Calculated properties

| Crystal | Symmetry | System | Functional | Result | observed |
|---|---|---|---|---|---|
| Ba2NiZn | R3m | - | PET-OMat-S (machine-learned potential) | mean atomic volume 36.4 Å^3/atom | - |
| SnGe3C2 | P3m1 | ε_biax = +1.6% in the (0001) plane | r2SCAN+D3(BJ) | DOS within ~0.2 eV of E_F 0.108 states/eV per atom | - |
| ε-Au3In | - | ε_biax = +0.75% in the (001) plane | DFT-r2SCAN | cell length a 4.728 Å; cell parameter along the b axis 6.066 Å; lattice parameter c 5.157 Å; ρ 15.85 g cm⁻³; mean nearest-neighbour distance 2.921 Å; min. In–1NN distance 2.924 Å | Au3In (Pmmn): a = 4.746, b = 5.864, c = 5.168 Å (X-ray diffraction, on the paper's own axes) |
| Ta2ZrMoP4 | P3m1 | - | PBEsol+DMFT | largest long-lived d-shell local moment in the paramagnetic state 0.051 Bohr magnetons; maximum short-time (τ = 0) d-shell moment 1.740 Bohr magnetons; m*/m_band 1.024 | - |